{"formula": "ordered Rb0.5Na0.5MgAs", "sg": "P4mm", "xc": "DFT (LDA)", "mean atomic volume [Å³/atom]": 25}
{"formula": "Au3InSb2", "sg": "I4/mmm", "xc": "TM", "mean atomic volume [Å³/atom]": 22}
{"formula": "CuMg3Si2Y3", "sg": "P-62m", "xc": "DFT-PBEsol", "mean atomic volume [Å³/atom]": 21}
{"formula": "wurtzite boron phosphide", "case": "+2% uniaxial deformation along [11-20]", "xc": "DFT (r2SCAN)", "mean atomic volume [Å³/atom]": 12, "expt.": "unstrained BP (F-43m): volume = 11.77 Å³/atom (diffraction)"}
{"formula": "Ga2In2Te5Se", "sg": "Cm", "xc": "PET-OMat-S+D3(BJ) (machine-learned potential)", "mean atomic volume [Å³/atom]": 31}
{"formula": "Cu2Sc2Zn", "sg": "Immm", "xc": "MACE-MPA-0 (machine-learned potential)", "mean atomic volume [Å³/atom]": 17}
{"formula": "MoTaWZr", "sg": "P4mm", "xc": "r²SCAN+SOC", "mean atomic volume [Å³/atom]": 18}
{"formula": "SrAgSi3", "sg": "I4mm", "xc": "DFT-PBEsol", "mean atomic volume [Å³/atom]": 19}